Computed values

olivine LFP
functional: HSE06+D3
remark: D3 may have made this false
formation enthalpy: -2.31 eV/atom
experiment: formation enthalpy = -1616 kJ/mol (triphylite, 298 K)

calcite-type nickel(II) carbonate
functional: PBEsol
formation enthalpy: -1.16 eV/atom
experiment: formation enthalpy = -680 kJ/mol (298 K)

rock salt vanadium monoxide
functional: HSE06+D3
formation enthalpy: -2.46 eV/atom
experiment: formation enthalpy = -431.8 kJ/mol (face-centred cubic, 298 K)

tetragonal platinum monosulfide in P42/mmc, #131
functional: r2SCAN-L
formation enthalpy: -0.49 eV/atom
experiment: formation enthalpy = -81.6 kJ/mol, or -0.423 eV/atom (cooperite)

Na2Mg(CO3)2 in R-3
functional: r2SCAN0
formation enthalpy: -2.07 eV/atom

B2 RuAl in Pm-3m
functional: PBE
formation enthalpy: -0.64 eV/atom
experiment: formation enthalpy = -120 kJ/mol

hexagonal LaCu2 intermetallic in P6/mmm, #191
functional: BEEF-vdW
formation enthalpy: -0.26 eV/atom

rhombohedral arsenic(III) iodide in R-3, #148
functional: AM05
remark: it relaxed far from the starting structure
formation enthalpy: -0.19 eV/atom
experiment: formation enthalpy = -58.2 kJ/mol (D0_5, trigonal, 298 K)

K2Mg(CO3)2 in R-3m
functional: MS2
formation enthalpy: -1.93 eV/atom

KAl3(SO4)2(OH)6 in R-3m
functional: BLYP
formation enthalpy: -1.82 eV/atom
experiment: formation enthalpy = -5170 kJ/mol (alunite, 298 K)

Fe2BP3O12 in P63/m
functional: PBE0
formation enthalpy: -2.23 eV/atom

tetragonal strontium copper oxide (SrCu2O2) in I41/amd, #141
functional: vdW-DF-cx
formation enthalpy: -1.46 eV/atom

β-lead(IV) oxide in P42/mnm, #136
functional: PBEsol
formation enthalpy: -0.87 eV/atom
experiment: formation enthalpy = -277.4 kJ/mol (plattnerite, 298.15 K)

hexagonal Sc5Ga3 intermetallic in P63/mcm, #193
functional: BLYP
formation enthalpy: -0.49 eV/atom
experiment: formation enthalpy = -475.2 kJ/mol (powder, 298 K, direct synthesis calorimetry)

tetragonal sodium thiophosphate
functional: vdW-DF3-opt2
formation enthalpy: -0.94 eV/atom

orthorhombic lead(II) chloride
functional: rev-vdW-DF2
formation enthalpy: -1.33 eV/atom
experiment: formation enthalpy = -359 kJ/mol (orthorhombic)

D024 TiPd3 in P63/mmc, #194
functional: r2SCAN-L
formation enthalpy: -0.60 eV/atom
experiment: formation enthalpy = -260 kJ/mol

tetragonal Li2PbGeS4 in I-42m, #121
functional: HSE06
formation enthalpy: -0.89 eV/atom

AuCu3-type LuPt3
functional: r2SCAN+D3
formation enthalpy: -1.13 eV/atom

rock-salt PbSe in Fm-3m, on the r2SCAN+rVV10 structure
functional: RPA
formation enthalpy: -0.63 eV/atom
experiment: formation enthalpy = -102.9 kJ/mol, or -0.5332 eV/atom (298 K)

orthorhombic Cs2ZnGe3Te8 in P212121, #19
functional: BLYP
remark: it relaxed far from the starting structure
formation enthalpy: -0.47 eV/atom

defect chalcopyrite mercury gallium selenide
functional: MS2
formation enthalpy: -0.50 eV/atom

tetragonal copper aluminum telluride in I-42d, #122
functional: optB86b-vdW
formation enthalpy: -0.31 eV/atom

monoclinic Nb3Se5Cl7 in P21/m, #11
functional: r2SCAN+D4
formation enthalpy: -1.24 eV/atom

monoclinic indium(III) chloride in C2/m, #12
functional: r2SCAN+rVV10
formation enthalpy: -1.46 eV/atom
experiment: formation enthalpy = -537 kJ/mol (298 K)

inyoite (CaB3O3(OH)5·4H2O)
functional: revPBE
remark: it relaxed far from the starting structure
formation enthalpy: -1.44 eV/atom

AlB2-type TaB2 in P6/mmm
functional: RPBE
formation enthalpy: -0.63 eV/atom
experiment: formation enthalpy = -209.3 kJ/mol (hexagonal)

L10 iron platinum
functional: PBEsol
formation enthalpy: -0.19 eV/atom
experiment: formation enthalpy = -45.9 kJ/mol (give or take 0.02)

K3NaSn3Se8 in P4/nbm
functional: vdW-DF-cx
formation enthalpy: -0.77 eV/atom

scheelite-type BaMoO4 in I41/a
functional: BEEF-vdW
formation enthalpy: -2.64 eV/atom
experiment: formation enthalpy = -1550 kJ/mol (scheelite, tetragonal, powder, 298.15 K, solution calorimetry)

Pd3Pb in Pm-3m
functional: SCAN
formation enthalpy: -0.26 eV/atom
experiment: formation enthalpy = -0.3068 eV/atom (high-temperature direct synthesis calorimetry)

diyttrium carbide electride
functional: PBE0
formation enthalpy: -0.37 eV/atom